1. Ga₂Fe₂La₂C (C2/m, No. 12): r²SCAN atomic volume 19.3 Å³/atom
2. MnKBr₅ (P1̄, No. 2): r2SCAN+U+rVV10 atomic volume 30.5 Å³/atom
3. BC₉N₂Br₂Cl₅F₂ (P1̄, No. 2): r2SCAN+rVV10 atomic volume 16.2 Å³/atom [measured: volume = 16.62 Å³/atom (90 K, diffraction)]
4. Ga₂Au₂Pd (C2/m, No. 12): r²SCAN atomic volume 16.2 Å³/atom
5. NaLiWS4 (Cmcm): r2SCAN+rVV10 atomic volume 24.0 Å³/atom
6. Li2AgPO4 (I-42m): r²SCAN atomic volume 10.8 Å³/atom
7. AlZn₂Ag₆ (C2/c, No. 15): r²SCAN atomic volume 16.4 Å³/atom
8. Mn2FeZn (Pmm2): r²SCAN atomic volume 13.3 Å³/atom
9. SnMgTl₂Cl₆ (P2₁/c, No. 14): r2SCAN+rVV10 atomic volume 27.3 Å³/atom
10. CrCu4Sn (F-43m): r²SCAN atomic volume 13.8 Å³/atom
11. TiTaNb3 (C2/m): r²SCAN atomic volume 17.8 Å³/atom
12. Sc3Mg5 (Im-3m): r²SCAN atomic volume 23.1 Å³/atom